According to r2SCAN meta-GGA, IIn4O4P (C2/m) has a smallest first-neighbour distance of phosphorus of 2.635 angstrom and a distance from P to its farthest first-shell neighbor of 2.635 angstrom. When Cr2O3 (R-3c) is measured, the density is 5.225 g/cm³ (corundum, 298 K, X-ray density) and a = 4.959 Å (corundum, 298 K). According to DFT (PBEsol), Cr2O3 (R-3c) has a theoretical density of 5.277 g/cm³, a ⟨d_NN⟩ of 1.956 angstrom, a cell parameter a of 4.971 angstrom, a unit-cell edge length c of 13.41 angstrom and an average of the 6 shortest interatomic distances from the Cr site of 1.985 angstrom. When unstrained LiPb (Pm-3m) is measured, the volume is 21.84 Å³/atom (diffraction). At the DFT (PBEsol) level, CsCl-type LiPb (uniaxially strained by -1.2% along [110]) shows an average volume per atom of 21 Å³/atom. At the PET-MAD-S 1.6+D3(BJ) (machine-learned potential) level, SnSiGe2 (P3m1) (-1.2% uniaxial strain along [11-20]) shows a lowest zone-center optical phonon frequency (negative if imaginary) of 41.52 cm^-1. When CsCuO2 (Cmcm) is measured, a = 5.22, b = 12.19, c = 5.43 Å (diffraction, on the paper's own axes). At the DFT (PBEsol) level, CsCuO2 (Cmcm) ((001) plane strained biaxially by +0.75%) shows a cell parameter a of 5.299 angstrom, a lattice constant b of 12.08 angstrom, a unit-cell edge length c of 5.442 angstrom, a theoretical density of 4.357 g/cm³, a ⟨d_NN⟩ of 2.102 angstrom and a smallest first-neighbour distance of oxygen of 1.827 angstrom. At the r2SCAN+D3(BJ) level, Mo2S5Se3W2 (P3m1) shows a cell parameter a of 3.215 angstrom, a unit-cell edge length c of 25.27 angstrom, a theoretical density of 7.022 g/cm³, a ⟨d_NN⟩ of 2.435 angstrom, a smallest first-neighbour distance of sulfur of 2.403 angstrom and a distance from S to its farthest first-shell neighbor of 2.415 angstrom. According to DFT (PBE), Cd3MgS6Zn2 (P3m1) has an average volume per atom of 24 Å³/atom. At the r2SCAN meta-GGA level, ordered Zr0.5Ti0.5N (P4/mmm) shows an electronic DOS in a window of about ±0.2 eV centered on the Fermi energy of 0.414 states/eV per atom and a ⟨v_F⟩ of 7.387 10⁵ m/s. Experimentally, HfO2 (Fm-3m) has a volume of 11.15 Å³/atom (diffraction). At the DFT-LDA level, cubic HfO2 (Fm-3m) shows an average volume per atom of 10 Å³/atom. At the DFT (PBEsol) level, Ti3TaO8 (Immm) (remark: doubtful) shows an electronic DOS in a window of about ±0.4 eV centered on the Fermi energy of 0.363 states/eV per atom and a spin polarization around the Fermi energy of 23.23 %. At the SevenNet-0 (machine-learned potential) level, GeMg2O6Si (Cc) (remark: without LO-TO splitting) shows a highest Γ-point phonon frequency of 990 cm^-1. According to r2SCAN meta-GGA, TiWO5 (Pm) has an E_form of -2.6 eV/atom. In experiments on Ti (P63/mmc), the shear modulus is 43 GPa (approximate) and the Young's modulus is 120 GPa (typical value). According to r2SCAN meta-GGA, Ti (Fm-3m) has an electronic DOS in a window of about ±0.2 eV centered on the Fermi energy of 1.560 states/eV per atom, a ⟨v_F⟩ of 3.497 10⁵ m/s, a G_VRH of 39.87 GPa, a modulus of elasticity (Hill average) of 106.9 GPa, a C11 of 137.0 GPa and a C12 of 99.05 GPa. According to DFT (PBE), AlN3Sc2 (C2/c) has a computed minimum vertical band gap of 1.563 eV. At the DFT (PBEsol) level, YF3 (Fm-3m) (on the lattice of BiF3) shows a computed minimum vertical band gap of 5.827 eV. According to MACE-MPA-0 (machine-learned potential), Ir3Mo7 (P3m1) has an E_form of 0.0 eV/atom.